Calculated properties

r²SCAN gives a 2D form of C<sub>2</sub>AsPTe a WF of 4.8 eV. PBE gives a (0001) slab of hafnium carbide (HfC) (P6<sub>3</sub>/mmc) (11.6 Å slab) a specific surface energy of 1.6 J m-2. When HfC (phase not stated) is measured, the mean surface energy is 1.825 J/m² (1773 K, multiphase equilibrium). PBE gives a (10-10) film of Pd (about 14 Å thick, with Ru for the outermost Pd) a mean nearest-neighbour distance of 2.714 Å, an out-of-plane distance between the outermost atoms of 12.47 Å and a separation between a replacement atom and the closest atom in the rest of the thin film of 2.617 Å. PBEsol predicts that a (11-20) slab of ordered Mg<sub>0.25</sub>Zn<sub>0.75</sub>O (R3m) (8.1 Å slab) has a calculated lowest direct bandgap of 1.565 eV. As measured, Mg0.25Zn0.75O (alloy, P63mc) has a band gap of 3.83 eV (film, optical absorption).